Calculated properties

Rb2HgF6 (Fm-3m) by HSE06 (remark: doubtful: a missing or small moment may come from starting with too little spin, or none) => computed energy band gap 0.00 eV
InGaAlAs3 (C2221) by evGW0@r2SCAN => computed energy band gap 1.56 eV
chalcopyrite zinc silicon nitride, +3% biaxial strain in the (110) plane, other dimensions held by LDA => computed energy band gap 2.87 eV
Pt₅InAs (P4/mmm) by SCAN => computed energy band gap 0.00 eV
SnCl3Br (Pmn21), at 1.5 GPa by HLE16 => computed energy band gap 3.25 eV
Ca₂BN₂Cl (R3̄m) by HSE06 => computed energy band gap 4.12 eV; vs expt.: Ca2BN2Cl (Pnma): band gap = 3.99 eV (powder, diffuse reflectance)
silver gallate (C2/m) by HSE06 => computed energy band gap 2.03 eV; vs expt.: AgGaO2 (3-layer polytype, R-3m): band gap = 2.5 eV (powder, diffuse reflectance)
Au3ZnGa2 (P4/mmm), on the lattice of Ir3ZnGa2 by HSE06 => computed energy band gap 0.00 eV